DFT results

At the hybrid DFT (HSE06) level, Mn₂Cu₂TeO₆ (space group C2/m, no. 12) (remark: not the ground state) shows a largest spin moment on one atom of 3.500 μB.

At the hybrid DFT (HSE06) level, CrAs₃Se₆S₂ (space group C2/m, no. 12) shows a largest spin moment on one atom of 2.907 μB.

At the DFT (r2SCAN) level, copper(II) metavanadate (CuV₂O₆) (space group P1̄, no. 2) (-1.6% biaxial strain parallel to (001)) shows a largest spin moment on one atom of 0.662 μB, an energy relative to the unstrained cell of 1.559 meV/atom and a mean in-plane stress, positive in tension of -1.224 GPa. Measurements on unstrained CuV2O6 (triclinic, P-1) find an ordered moment of 0.72 μB (for Cu, 0 K, powder neutron diffraction with NMR extrapolation).

According to OFR2, the Mn-Rh-Ga compound MnRh₃Ga₂ (space group P3̄m1, no. 164) (magnetic configuration: parallel) has a largest spin moment on one atom of 3.700 μB.

At the TM level, Cr2AlInSe6 (space group Cm) (spins alternating (001) planes) shows a largest spin moment on one atom of 3.000 μB.

According to hybrid DFT (HSE06), manganese titanium chloride (MnTiCl₆) (space group R3̄, no. 148) has a largest spin moment on one atom of 4.573 μB and a median energy of the optical transitions of 7.290 eV.

According to LMBJ, rhombohedral bismuth iron oxide has a largest spin moment on one atom of 4.026 μB. In experiments on it, the ordered moment is 3.7 μB (perovskite, for Fe, neutron diffraction).

According to N12-SX, potassium nickel cobalt hydride (K₂NiCoH₆) (space group P3̄m1, no. 164) has a largest spin moment on one atom of 0.955 μB.